First-principles data

HfZrTi2O8 (space group Pm) | DFT (PBE) | unit-cell edge length a: 5.355 Å | b-axis lattice constant: 3.442 Å | cell parameter along the c axis: 7.428 Å | calculated density: 6.149 g/cc | average nearest-neighbor distance: 1.981 Å | conventional unit cell angle β: 103.3 degrees
wurtzite ZnSe (space group P63mc), +2% biaxial strain in the (0001) plane | DFT (PBEsol) | calculated direct band gap: 0.956 eV; vs observed: unstrained ZnSe (wurtzite, P63mc): band gap = 2.83 eV (300 K, direct)
VRuO4 (space group Cmmm), +2.4% uniaxial strain along [001] | DFT (PBE) | total DOS at the Fermi energy: 0.735 states/eV per atom | energy relative to the unstrained structure: 4.156 meV per atom | tension-positive uniaxial stress: 4.913 GPa
Ga4AlP5 (space group Imm2), -1.5% biaxial strain in the (010) plane | DFT (PBE) | first-shell Al bond distance (max.): 2.373 Å | strain perpendicular to the (010) plane: 0.843 %
cubic CaTiO3 (space group Pm-3m) | DFT (PBEsol) | B0: 189 GPa; vs observed: CaTiO3 (Pnma): bulk modulus = 180.6 GPa (X-ray diffraction in a diamond-anvil cell)
AgMgBO3 (space group P6_3/mmc, No. 194) | DFT (PBEsol) | B0: 127 GPa
ordered In0.5Ga0.5N (space group P3m1, No. 156) | SevenNet-l3i5+D3(BJ) (machine-learned potential) | B0: 146 GPa
AgLiCl2 (space group R-3m), +1% uniaxial strain along [0001] | PBE+D3 | volume per atom: 19.3 Å3/atom
ordered Ta0.4Nb0.6N (space group P-6m2, No. 187), -2.4% isotropic strain within the (0001) plane | DFT (PBE) | density of states within about 0.2 eV of the Fermi energy: 0.071 states/eV per atom
AgFeO2 (silver ferrite) (space group R-3m, No. 166) | DFT (r2SCAN) | calculated bandgap energy: 0.00 eV; vs observed: optical gap = 1.82 eV (3-layer polytype, powder, diffuse reflectance)
Fe3Co6GeSi2 (space group P-3m1, No. 164) | DFT (PBEsol) | density of states within about 0.4 eV of the Fermi energy: 0.721 states/eV per atom | degree of spin polarisation around EF: -45.04 % | highest spin moment of any atom: 2.756 μ_B
bcc antimony | DFT (PBEsol) | volume per atom: 25.8 Å3/atom; vs observed: Sb (R-3m): volume = 30.14 Å³/atom (diffraction)
InCu3O2 (space group R-3m), +2.4% biaxial strain in the (0001) plane | DFT (PBEsol) (remark: without LO-TO splitting) | ω_max(Γ): 628 cm-1
PbCdTe2 (space group R-3m, No. 166) | DFT (PBEsol) | formation enthalpy: -0.31 eV/atom
beta′-MgAg, +0.75% isotropic strain within the (111) plane | vdW-DF-C09 | density of states within about 0.2 eV of the Fermi energy: 0.286 states/eV per atom | ⟨vF⟩: 13.00 10⁵ m/s | energy relative to the unstrained structure: 1.148 meV per atom | average of the two in-plane principal stresses (tension taken as positive): 1.366 GPa
Al2GaP3 (space group Cm, No. 8) | DFT (PBEsol) | formation enthalpy: -0.52 eV/atom
Cd4SeTe3 (space group P3m1), -1% biaxial strain in the (0001) plane | DFT (r2SCAN) | strain perpendicular to the (0001) plane: 0.831 %
InAlO3 (space group Pm-3m) | DFT (PBEsol) | formation enthalpy: -1.92 eV/atom
Ge3Si3N8 (space group C2) | DFT (r2SCAN) | volume per atom: 10.4 Å3/atom
Na2Mg2CS (space group P4mm, No. 99) | PET-MAD-S 1.6 (machine-learned potential) | shear modulus (VRH average): 27.20 GPa | E_Hill: 67.80 GPa | second-order elastic constant C11: 120.0 GPa | second-order elastic constant C12: 1.18 GPa | second-order elastic constant C13: 22.09 GPa | second-order elastic constant C33: 73.62 GPa
NiSi2 (nickel disilicide) (space group P-3m1, No. 164) | MACE-MPA-0 (machine-learned potential) | volume per atom: 12.8 Å3/atom; vs observed: NiSi2 (Fm-3m): volume = 13.17 Å³/atom (diffraction)
Sc3Ga5BAl3N12 (space group P31m, No. 157), -3% isotropic strain within the (10-10) plane | DFT (r2SCAN) | energy relative to the unstrained structure: 22.49 meV per atom | average of the two in-plane principal stresses (tension taken as positive): -10.42 GPa
NiSi (nickel monosilicide) (space group Pmmn, No. 59), under 12 GPa | MACE-MPA-0 (machine-learned potential) (remark: doubtful: it relaxed to a cell whose proportions differ from the given one's by over 8%; without LO-TO splitting) | ω_max(Γ): 381 cm-1; vs observed: NiSi (Pnma): highest zone-centre phonon = 398 cm⁻¹ (film, Raman scattering at room temperature)
ordered Zr0.25Ti0.75Si (space group Pm, No. 6), under 2 GPa | DFT (r2SCAN) | unit-cell edge length a: 5.065 Å | b-axis lattice constant: 3.661 Å | cell parameter along the c axis: 6.618 Å | calculated density: 4.698 g/cc | average nearest-neighbor distance: 2.496 Å | shortest center-to-vertex distance in the Ti coordination polyhedron: 2.556 Å